SiGe (P3m1); MACE-MPA-0 (machine-learned potential) (remark: without LO-TO splitting); highest phonon wavenumber at q = 0 (without LO–TO splitting) 405 cm-1; vs experiment: Si0.5Ge0.5 (diamond-type random alloy, Fd-3m): highest zone-centre phonon 490 cm⁻¹ (film, 300 K, Raman scattering)
molybdenum diphosphide (C2/m), +3% biaxial strain in the (001) plane, other dimensions held; DFT (PBE); ⟨d_NN⟩ 2.448 Å; minimum first-shell distance around P 2.272 Å; largest P–ligand distance in the first coordination shell 2.811 Å
Hf3CrN4 (Pm-3m); hybrid DFT (HSE06); calculated E_gap 0.0 eV
Nb₆CP₅ (P2/m); DFT (PBEsol); density 6.630 g cm⁻³; ⟨d_NN⟩ 2.370 Å; lattice constant a 6.124 Å; unit-cell edge length b 3.400 Å; c 8.713 Å; β angle of the conventional unit cell 91.03 deg
MnFeCo₂ (P4mm), +1% uniaxial strain along [100]; DFT (LDA) (remark: doubtful); average DOS within approximately ±0.2 eV of the Fermi level 1.543 states/eV per atom; mean Fermi velocity ⟨v_F⟩ 2.580 10⁵ m/s; degree of spin polarisation around E_F -15.87 %; largest on-site spin moment 1.415 μB
6H-silicon carbide, started as P63mc (form 1); MEAM (force field); volume 10 Å³/atom; vs experiment: volume 10.36 Å³/atom (6-layer polytype, diffraction)
ZrTi2Nb2N5 (R3m); PET-OMAD-S (machine-learned potential); volume 10 Å³/atom
VNbN2 (P4/mmm); revTPSS; volume 10 Å³/atom